First-principles data

With PET-MAD-S 1.6 (machine-learned potential), we obtain for ordered Sn<sub>0.25</sub>Si<sub>0.25</sub>Ge<sub>0.5</sub> in R3m, rhombohedral (-2.4% [0001] uniaxial strain) a cell volume per atom of 24.7 Å³/atom.

With DFT (PBEsol), we obtain for SrB6 in Pm-3m (on the lattice of LaB6) a compression modulus of 172 GPa.

With DFT (PBE), we obtain for Sr<sub>2</sub>PtSeO<sub>6</sub> in I4/m, tetragonal a computed direct band gap of 0.171 eV.

As measured, CrSb (P63/mmc) has an ordered moment of 2.7 μB (B8_1 (NiAs type), for Cr, given as 2S, below Neel point, neutron diffraction). Calculations on NiAs-type CrSb in P6<sub>3</sub>/mmc, hexagonal with r2SCAN+rVV10 yield a DOS within ~0.2 eV of E<sub>F</sub> of 0.420 states/eV per atom, a spin polarization near the Fermi level of 69.66 % and a largest atomic spin magnetic moment of 3.269 Bohr magnetons.

Calculations on CdAgPO<sub>4</sub> in Cmcm, orthorhombic with DFT (PBEsol) yield a hole eff. mass (directional harmonic avg.) of 1.484 m_e.

In experiments on unstrained SiO2 (amorphous, fused silica), the band gap is 9.0 eV (298 K). With HSE06@PBE, we obtain for SiO<sub>2</sub> in Pccn, orthorhombic (under biaxial strain of +1% in the (100) plane) a computed energy gap of 7.50 eV.

With DFT (PBEsol), we obtain for Hf<sub>8</sub>Mo<sub>4</sub>CN<sub>3</sub> in P-3m1, trigonal (remark: without LO-TO splitting) a top zone-centre optical mode of 563 cm-1.

With MACE-MPA-0+D3(BJ) (machine-learned potential), we obtain for AlIn<sub>2</sub>GaO<sub>6</sub> in R3, rhombohedral a compression modulus of 189 GPa.

Calculations on ordered Cd<sub>0.25</sub>Mg<sub>0.75</sub>O in Cm, monoclinic with SevenNet-0 (machine-learned potential) yield an E<sub>form</sub> of -2.23 eV per atom.

As measured, FeSb2S4 (Pnma) has a = 11.401, b = 3.758, c = 14.148 Å (diffraction, on the paper's own axes). As measured, FeSb2S4 (berthierite, Pnma) at ambient pressure has a density of 4.64 g/cm³. With r2SCAN meta-GGA, we obtain for berthierite (FeSb<sub>2</sub>S<sub>4</sub>) (under 2 GPa pressure) a unit cell dimension a of 11.13 Å, a unit-cell edge length b of 3.626 Å, a c lattice constant of 13.55 Å, a density ρ of 5.195 g/cm³, an average nearest-neighbor distance of 2.353 Å and a shortest Fe–neighbor distance in the first coordination shell of 2.230 Å.

Calculations on ordered ZnS<sub>0.75</sub>Se<sub>0.25</sub> in Pm, monoclinic with DFT (PBEsol) yield an E<sub>form</sub> of -0.78 eV per atom.

Calculations on CoNi<sub>3</sub>Ge<sub>2</sub>Si<sub>2</sub> in Pm, monoclinic (under biaxial strain of +1.5% in the (001) plane) with DFT (PBEsol) yield a DOS within ~0.2 eV of E<sub>F</sub> of 0.293 states/eV per atom, a strain energy of 4.859 meV/atom and an average in-plane stress (σ<sub>xx</sub> + σ<sub>yy</sub>)/2 (tensile > 0) of 4.095 GPa.

With DFT-LDA, we obtain for VS<sub>2</sub> in P6<sub>3</sub>mc, hexagonal (with the lattice vectors of SnS<sub>2</sub>) a DOS within ~0.2 eV of E<sub>F</sub> of 1.267 states/eV per atom, a spin polarization near the Fermi level of 89.48 % and a largest atomic spin magnetic moment of 1.194 Bohr magnetons.

When TaCo3 (R-3m) is measured, the volume is 12.21 Å³/atom (diffraction). With EAM (force field), we obtain for TaCo<sub>3</sub> in R-3m, rhombohedral a cell volume per atom of 12.3 Å³/atom.

With HSE06@PBE, we obtain for Mg<sub>5</sub>ZnO<sub>6</sub> in C2/m, monoclinic (under biaxial strain of +2% in the (001) plane) a computed energy gap of 5.07 eV.

With GFN1-xTB (tight binding), we obtain for Pt<sub>7</sub>Li in Fm-3m, cubic a compression modulus of 177 GPa.

Calculations on FeCoPtNi in Pmmm, orthorhombic (-0.5% [010] uniaxial strain) with EAM (force field) yield a cell volume per atom of 11.7 Å³/atom.

With DFT (PBE), we obtain for Ta<sub>3</sub>Te<sub>2</sub> in Aem2, orthorhombic a computed energy gap of 0.00 eV.

With DFT (PBE), we obtain for Ba<sub>2</sub>Mn<sub>2</sub>Sb<sub>3</sub>Bi in I4mm, tetragonal a unit cell dimension a of 4.491 Å, a c lattice constant of 24.81 Å, a density ρ of 6.362 g/cm³, an average nearest-neighbor distance of 3.071 Å, a shortest Sb–neighbor distance in the first coordination shell of 2.740 Å and a longest Sb–neighbour distance in the first coordination sphere of 3.596 Å.

With DFT (PBE), we obtain for Zn<sub>4</sub>SnGeSi<sub>2</sub>N<sub>8</sub> in P1, triclinic (-1% [100] uniaxial strain) a hole eff. mass (directional harmonic avg.) of 0.655 m_e, a strain energy of 1.160 meV/atom and a uniaxial stress (tension positive) of -3.058 GPa.

Calculations on AgIn in Imma with DFT (PBEsol) (remark: doubtful) yield a total-energy difference E − E(ordered R-3m) of 1.513 meV/atom.

With PET-OMAD-S (machine-learned potential), we obtain for L12 Pt3Ag in Pm-3m (remark: without LO-TO splitting) a top zone-centre optical mode of 203 cm-1.

With GW (G₀W₀@PBE), we obtain for ScGaAl<sub>2</sub>O<sub>6</sub> in R3, rhombohedral a computed energy gap of 6.23 eV.

With DFT (PBE), we obtain for CuZn<sub>2</sub>O<sub>3</sub> in P3m1, trigonal (P3m1 configuration, 17% heteroatomic pairs) (remark: doubtful) a largest atomic spin magnetic moment of 0.446 Bohr magnetons.